Calculated properties

Crystal & Space group & System & Functional & Remark & Result & measured \\
\hline
dhcp Al & - & - & EAM (force field) & - & volume 16.9 Å³/atom & Al (Fm-3m): volume 16.60 Å³/atom (diffraction) \\
CrSi2-type TaGe$_{2}$(0001) surface & - & 11.2 Å thick film & PBE & - & work function 4.30 eV & - \\
face-centered cubic Au & - & substitutional Pt atom (Pt$_{Au}$), 1 in every 27 substituted & PBEsol & doubtful & density of states within about 0.4 eV of the Fermi level 0.248 states/eV per atom & - \\
orthorhombic aluminum gallium nitride (AlGa$_{2}$N$_{3}$) & Imm2 & - & r2SCAN & - & lattice constant a 3.151 Å; lattice constant b 9.452 Å; lattice constant c 4.451 Å & - \\
kesterite Cu$_{2}$ZnSiSe$_{4}$ & - & neutral Zn antisite on the Si site (Zn$_{Si}$), 32 atoms per supercell & PBEsol & - & mean outward shift of the defect site's first shell of neighbours 0.090 Å; largest shift of a host atom 0.112 Å & - \\
monoclinic Pb$_{2}$Si$_{3}$C$_{5}$(100) surface & C2 & 15.0 Å thick film & HSE06@PBE & - & electron affinity 2.96 eV & - \\
hexagonal titanium palladium germanide (TiPdGe) & P$\bar{6}$2m & (10$\bar{1}$0) surface, 18.9 Å thick film & optB88-vdW & - & density of states within about 0.2 eV of the Fermi level 0.523 states/eV per atom & - \\
Ga3Al3As2PSb3 & P31m & - & HSE06@PBE & - & theoretical band gap 0.73 eV & - \\